Computed values

formula	symmetry	system	lab value	functional	volume [Å^3/atom]
MgHg<sub>3</sub>RhNi	C2/m	-	-	mBEEF	19.8
Ti2GaGe3	Amm2	+1.6% biaxial strain in the (001) plane	-	r2SCAN	16.2
Ga<sub>4</sub>AlAs<sub>3</sub>N<sub>2</sub>	C2	at 4 GPa	-	HISS	16.3
CaYS<sub>2</sub>	P6<sub>3</sub>/mmc	-	-	PET-OMAD-S (machine-learned potential)	21.2
Ga<sub>4</sub>CN<sub>2</sub>O	I-42m	-	-	CHGNet 0.3.0 (machine-learned potential)	12.2
rhombohedral InSe	-	at 4.5 GPa	-	r2SCAN+D3(BJ)	26.4
cotunnite HfO2	Pnma	-1.2% biaxial strain in the (001) plane	unstrained HfO2 (P21/c): volume = 11.53 Å³/atom (diffraction)	PBEsol	9.7
B3 BeTe	-	-	-	rSCAN	22.6
Sr<sub>2</sub>TaNbF<sub>14</sub>	Pm	-1.5% biaxial strain in the (001) plane	-	r2SCAN	12.9
TaPtCuAl	F-43m	-	-	MACE-MPA-0 (machine-learned potential)	15.0
CsNaTe	P-6m2	-	-	AM05	43.6
HgPbSe<sub>2</sub>	P-4m2	-	-	mBEEF	34.7
ZrS<sub>2</sub>	P6<sub>3</sub>mc	+2.4% uniaxial strain along [0001]	-	rev-vdW-DF2	23.3
CuTlSe<sub>2</sub>	P-4m2	-	CuTlSe2 (I-42d): volume = 24.81 Å³/atom (diffraction)	r2SCAN	25.7
Sr<sub>2</sub>PtZn	R3m	-	-	MS-B86bl	33.8
Ba<sub>2</sub>SnPbO<sub>6</sub>	C2/m	+1% uniaxial strain along [100]	-	r2SCAN	15.0
BiAsSe<sub>3</sub>	R3m	-	-	HSE06+D3(BJ)	24.3
Nb2Tl	I4/mmm	-	-	LDA	18.9
Rh<sub>3</sub>Pt<sub>6</sub>Zn<sub>2</sub>Cd	C2/m	-	-	vdW-DF2	16.7
Cu6In2N	Fm-3m	-	-	HISS	13.5
In4AlN2P3	R3m	-	-	LDA	19.7
Ca<sub>3</sub>Cu<sub>2</sub>Zn<sub>2</sub>P<sub>4</sub>	P-3m1	-1.5% uniaxial strain along [0001]	unstrained Ca3Cu2Zn2P4 (P-3m1): volume = 18.71 Å³/atom (diffraction)	PET-MAD-S 1.6 (machine-learned potential)	18.5
Ag<sub>2</sub>CdSnS<sub>4</sub>	Pm	+3% uniaxial strain along [100]	-	r2SCAN+rVV10	24.5
InGa<sub>2</sub>Al<sub>2</sub>As<sub>5</sub>	Imm2	-	-	r2SCAN	23.8